Computed values

[DFT-PBE] In₂GaBN₄ [Cm, #8]: average volume per atom = 12 Å^3/atom
[MACE-MPA-0 (machine-learned potential)] In₂GeHfO₇ [Cm, #8], +1.5% biaxial strain in the (001) plane: average volume per atom = 15 Å^3/atom
[PET-OMat-S (machine-learned potential)] HfZrRu3N5 [Imm2]: average volume per atom = 11 Å^3/atom
[SevenNet-0 (machine-learned potential)] KB₂C₆ [Amm2, #38], +0.5% uniaxial strain along [010]: average volume per atom = 14 Å^3/atom
[DFT-PBE] SrCr2As2 [I4/mmm], +1.2% uniaxial strain along [001]: average volume per atom = 20 Å^3/atom
[PET-OMat-S (machine-learned potential)] ordered Sn₀.₇₅Ge₀.₂₅Te [R3m, #160]: average volume per atom = 32 Å^3/atom
[optB88-vdW] L10 FeNi [P4/mmm, #123], +1% uniaxial strain along [100]: average volume per atom = 11 Å^3/atom [experimental value: unstrained FeNi (P4/mmm): volume = 11.49 Å³/atom (diffraction)]
[MACE-MPA-0 (machine-learned potential)] Be₄CdS₄Te [R3m, #160]: average volume per atom = 18 Å^3/atom
[MEAM (force field)] L12 Pt₃Ti [Pm3̄m, #221], -1.2% biaxial strain in the (001) plane: average volume per atom = 15 Å^3/atom [experimental value: unstrained Pt3Ti (Pm-3m): volume = 14.80 Å³/atom (diffraction)]
[DFT-PBE] Ga₄NAs₃ [Cmmm, #65]: average volume per atom = 17 Å^3/atom
[DFT-PBE] V₂NaS₄ [P2/m, #10]: average volume per atom = 19 Å^3/atom
[DFT (LDA)] ordered In₀.₇₅Ga₀.₂₅N [P6₃mc, #186], +2% biaxial strain in the (10-10) plane: average volume per atom = 14 Å^3/atom
[DFT-PBE] PtSrAs [P6₃/mmc, #194]: average volume per atom = 24 Å^3/atom
[SevenNet-l3i5 (machine-learned potential)] AlSc₂N₃ [I4/mmm, #139]: average volume per atom = 11 Å^3/atom
[DFT-PBEsol] Pb4Sn2Nb2O13 [Imm2]: average volume per atom = 14 Å^3/atom
[SCC-DFTB (tight binding)] Ag, -2% uniaxial strain along [001]: average volume per atom = 19 Å^3/atom [experimental value: unstrained Ag (Fm-3m): volume = 16.87 Å³/atom (diffraction)]